At the LDA level, SnGeO4 in Pmn21 shows a hole mass (harmonic mean over directions) of 1.380 m_e. According to PET-OMat-S (machine-learned potential), a sheet of MoReS3Se (+1.5% uniaxial strain along a shortest lattice vector) has an energy relative to the unstrained cell of 1.851 meV/atom and a uniaxial stress, positive in tension of 1.288 N/m. In experiments on Ga3AlN4 (alloy, P63mc), the band gap is 3.95 eV (film, 106 nm, 300 K, spectroscopic ellipsometry). At the PBE0@PBE level, gallium aluminum nitride (Ga₃AlN₄) in Pm (-3% biaxial strain in the (001) plane) shows a calculated smallest direct gap of 4.373 eV. At the LDA level, lanthanum iron titanium sulfide (La₂FeTiS₆) in Fm-3m shows a formation energy of -1.57 eV per atom. According to GGA-PBEsol, Cd3ZnTe2Se2 in Pm (-1.5% biaxial strain in the (001) plane) has a hole mass (harmonic mean over directions) of 0.159 m_e, an energy relative to the unstrained cell of 3.246 meV/atom and a mean in-plane stress, positive in tension of -1.115 GPa. At the PET-MAD-S 1.6 (machine-learned potential) level, InSi₂PO₈ in I-4m2 shows a lowest optical phonon at the zone centre (negative if imaginary) of -382.6 cm⁻¹. Measurements on unstrained Cu2MnSnS4 (I-42m) find a saturation moment per atom of 0.5875 μB (in a saturating field, 1.4 K, vibrating-sample magnetometry). At the GGA-PBEsol level, stannite Cu₂MnSnS₄ (+2.25% biaxial strain in the (001) plane) shows a magnetic moment of 0.60 μB per atom. According to r²SCAN, CdHgSSe in R3m (remark: without LO-TO splitting) has a highest zone-center phonon of 256 cm⁻¹. At the r²SCAN level, tungsten germanide (WGe₂) in I4/mmm (+0.75% uniaxial strain along [001]) shows a density of states within about 0.2 eV of the Fermi level of 0.237 states/eV per atom and a mean Fermi velocity of 4.763 10⁵ m/s. According to optB86b-vdW, LuGe2 in Cmmm has a density of states within about 0.2 eV of the Fermi level of 0.375 states/eV per atom. According to GGA-PBE, CoNiSi2 in Pmc21 has a volume of 12.0 Å³ per atom. According to optB88-vdW, TaTiRu₂Rh₂Co₂ in Pmmm (+2.4% biaxial strain in the (001) plane, other dimensions held) has a density of states within about 0.2 eV of the Fermi level of 1.067 states/eV per atom. According to GGA-PBEsol, barium calcium titanium oxide (BaCaTi₂O₆) in Cm (remark: doubtful: it relaxed to a cell whose proportions differ from the given one's by over 8%) has a formation energy of -3.21 eV per atom. In the lab, Tl3AsSe3 (R3m) at ambient pressure shows a volume of 28.50 Å³/atom (diffraction). According to PET-MAD-S 1.6 (machine-learned potential), Tl₃AsSe₃ in R3m (at 3 GPa) has a volume of 27.0 Å³ per atom. According to LDA, a sheet of As₂Se₃ (-1.6% uniaxial strain along a shortest lattice vector) has an ionization energy of 5.35 eV. At the GGA-PBEsol level, V₂O₂Se in I4₁md shows a density of 4.934 g/cm³, a mean distance to the nearest neighbour of 1.977 Å, a lattice constant a of 5.650 Å, a lattice constant c of 8.976 Å and a mean distance from the Se site to its 2 nearest neighbours of 2.397 Å. In experiments on HgF2 (Fm-3m) at ambient pressure, the volume is 14.17 Å³/atom (diffraction). According to GGA-PBEsol, HgF2 in Fm-3m (at 10 GPa) has a volume of 13.1 Å³ per atom. At the GGA-PBEsol level, hafnium tin oxide (HfSnO₄) in Pmc2₁ shows a density of 5.348 g/cm³, a mean distance to the nearest neighbour of 1.977 Å, a lattice constant a of 3.931 Å and a mean distance from the Sn site to its 5 nearest neighbours of 2.027 Å. According to PET-MAD-S 1.6 (machine-learned potential), Sn₂GeSi in P-4m2 (at 3 GPa) has a lowest optical phonon at the zone centre (negative if imaginary) of 46.11 cm⁻¹. According to PET-OMAD-S (machine-learned potential), Li3SrGaTe4 in P-43m has a lowest optical phonon at the zone centre (negative if imaginary) of 50.24 cm⁻¹. Experimentally, unstrained CoSi (cubic, P213) has a density of 6.65 g/cm³. At the GGA-PBEsol level, B20 CoSi in P213 (-4.5% biaxial strain in the (001) plane) shows a density of 7.200 g/cm³, a mean distance to the nearest neighbour of 2.224 Å, a shortest distance from Si to its first shell of neighbours of 2.224 Å, a longest distance from Si to its first shell of neighbours of 2.757 Å and a strain normal to the (001) plane of 4.309 %. At the vdW-DF-C09 level, hafnium zirconium vanadium sulfide (HfZr₂VS₈) in P3m1 shows a magnetic moment of 0.08 μB per atom. At the GGA-PBEsol level, Nb₃AlC₂N₂ in Cm shows a mean distance from the Al site to its 6 nearest neighbours of 2.176 Å. According to LDA, the Pt-Li compound PtLi in Pm-3m has a density of states within about 0.2 eV of the Fermi level of 0.353 states/eV per atom and a mean Fermi velocity of 9.956 10⁵ m/s. At the EAM (force field) level, W3Mo4 in R3m (-0.75% uniaxial strain along [0001]) shows an energy relative to the unstrained cell of 0.976 meV/atom and a uniaxial stress, positive in tension of -2.656 GPa. According to r²SCAN, defect chalcopyrite ZnGa₂Se₄ (+1% biaxial strain in the (001) plane) has a hole mass (harmonic mean over directions) of 0.352 m_e, an energy relative to the unstrained cell of 0.761 meV/atom and a mean in-plane stress, positive in tension of 0.614 GPa. According to GGA-PBE, Nb3As in Pm-3n (remark: doubtful) has a density of states within about 0.2 eV of the Fermi level of 0.465 states/eV per atom. At the SevenNet-l3i5 (machine-learned potential) level, a sheet of P (-1.6% biaxial strain in its plane) (remark: without LO-TO splitting) shows a highest zone-center phonon of 437 cm⁻¹. At the SevenNet-l3i5 (machine-learned potential) level, lead hafnium titanium oxide (Pb₂HfTiO₆) in P4mm shows a volume of 13.9 Å³ per atom. According to vdW-DF-cx, GeBi2Sb2Te7 in P-3m1 (+1% biaxial strain in the (0001) plane) has a calculated smallest direct gap of 0.226 eV. According to r2SCAN+rVV10, Zn₃SeTe₂ in P3m1 has a hole mass (harmonic mean over directions) of 0.295 m_e. According to GGA-PBE, Cu₂SSe in P3m1 (at 10 GPa) has a lattice constant a of 3.759 Å, a lattice constant c of 16.49 Å, a density of 5.879 g/cm³ and a mean distance to the nearest neighbour of 2.234 Å.